DFT results

1. NaCl-type RbBr: RPBE a 7.254 angstrom [measured: a = 6.877 Å (diffraction)]